compound; symmetry; case; method; result; observed
VCo3Si4; No. 146; -; PBEsol; "density of states within about 0.2 eV of the Fermi level 0.917 states/eV per atom; shear modulus (Hill average) 94.11 GPa; Young's modulus (Hill average) 245.4 GPa; elastic constant C11 332.0 GPa; elastic constant C12 122.1 GPa; elastic constant C13 161.7 GPa"; -
YGeS; No. 129; -; r2SCAN+SOC; density of states within about 0.2 eV of the Fermi level 0.298 states/eV per atom; -
TaNb2W2Mo; No. 65; -; LDA; density of states within about 0.2 eV of the Fermi level 0.615 states/eV per atom; -
Y3SbTe2; Immm; -; PBEsol; "density of states within about 0.2 eV of the Fermi level 0.471 states/eV per atom; shear modulus (Hill average) 33.10 GPa; Young's modulus (Hill average) 85.29 GPa; Poisson's ratio (Hill average) 0.288; longitudinal speed of sound in a polycrystal 4.205 km/s; transverse speed of sound in a polycrystal 2.293 km/s"; -
BaAl2PtAu; No. 107; -; rVV10; density of states within about 0.2 eV of the Fermi level 0.583 states/eV per atom; -
Ta2Nb2MoP5; No. 187; -; LDA+SOC; density of states within about 0.2 eV of the Fermi level 0.274 states/eV per atom; -
C15 LaCo2; No. 227; -; rVV10; "density of states within about 0.2 eV of the Fermi level 1.179 states/eV per atom; spin polarisation near the Fermi level -41.62 %; largest spin moment on one atom 0.794 μB"; -
YNiSiN; No. 129; with the lattice vectors of LaNiSiN; r²SCAN; density of states within about 0.2 eV of the Fermi level 0.427 states/eV per atom; -
Al; -; applied [001]–[110] shear of +3.38%; PBEsol; "density of states within about 0.2 eV of the Fermi level 0.386 states/eV per atom; mean Fermi velocity 14.71 10⁵ m/s; Drude plasma energy (mean over directions) 12.39 eV; resistivity times mean free path, ρλ (mean over directions) 5.116 10⁻¹⁶ Ω m²; energy relative to the unstrained cell 3.017 meV/atom; shear stress 2.025 GPa"; unstrained Al (Fm-3m): plasma energy = 12.5 eV (298 K, intraband Drude strength, optical), product of resistivity and mean free path = 7.6 10⁻¹⁶ Ω m² (single crystal, by Fuchs' model, residual resistivity against thickness)
HfInS2; No. 166; -; r²SCAN; "density of states within about 0.2 eV of the Fermi level 0.389 states/eV per atom; mean Fermi velocity 6.105 10⁵ m/s; Drude plasma energy (mean over directions) 4.327 eV; Drude plasma energy (in the basal plane) 5.115 eV; Drude plasma energy (along c) 1.959 eV; resistivity times mean free path, ρλ (mean over directions) 18.78 10⁻¹⁶ Ω m²"; -
Mg2LaSi2; No. 123; -; r²SCAN; "density of states within about 0.2 eV of the Fermi level 0.333 states/eV per atom; Drude plasma energy (mean over directions) 3.846 eV; Drude plasma energy (in the basal plane) 4.231 eV; resistivity times mean free path, ρλ (mean over directions) 22.64 10⁻¹⁶ Ω m²; resistivity times mean free path, ρλ (in the basal plane) 19.03 10⁻¹⁶ Ω m²"; -
Ta2TiN3; No. 38; -; LDA; density of states within about 0.2 eV of the Fermi level 0.498 states/eV per atom; -
NaMnSe2; No. 119; -; BEEF-vdW; "density of states within about 0.2 eV of the Fermi level 0.391 states/eV per atom; mean Fermi velocity 3.578 10⁵ m/s; spin polarisation near the Fermi level 100 %; largest spin moment on one atom 3.848 μB"; -
Y2PtPd; No. 225; -; HSE06; "density of states within about 0.2 eV of the Fermi level 0.503 states/eV per atom; mean Fermi velocity 7.660 10⁵ m/s"; -
MgTiTa; P4/nmm; -; SG4; density of states within about 0.2 eV of the Fermi level 0.930 states/eV per atom; -
BaCaLa2Ir; P4/mmm; -; HSE06; density of states within about 0.2 eV of the Fermi level 0.624 states/eV per atom; -
Mg2Au3Zn3; Amm2; on the lattice of Mg2Ir3Zn3; PBEsol; density of states within about 0.2 eV of the Fermi level 0.212 states/eV per atom; -
Cu3Zn; No. 123; -; HSE12; "density of states within about 0.2 eV of the Fermi level 0.219 states/eV per atom; mean Fermi velocity 12.93 10⁵ m/s"; -
HfGaGe; No. 74; -; HISS; density of states within about 0.2 eV of the Fermi level 0.429 states/eV per atom; -
Ta2W2Ru; C2/m; -; LDA; density of states within about 0.2 eV of the Fermi level 0.715 states/eV per atom; -
WGe2; No. 139; +0.5% axial strain in the [110] direction; v2-sregTM; "density of states within about 0.2 eV of the Fermi level 0.238 states/eV per atom; mean Fermi velocity 4.417 10⁵ m/s"; -
Rh2ZnAl; P4/mmm; -; r2SCAN+D3(BJ); "density of states within about 0.2 eV of the Fermi level 0.251 states/eV per atom; mean Fermi velocity 7.941 10⁵ m/s"; -
TaCo2P2; No. 164; with the lattice vectors of ZrCo2P2; HSE06; density of states within about 0.2 eV of the Fermi level 0.396 states/eV per atom; -
WPtCu; No. 129; -; LDA; density of states within about 0.2 eV of the Fermi level 0.470 states/eV per atom; -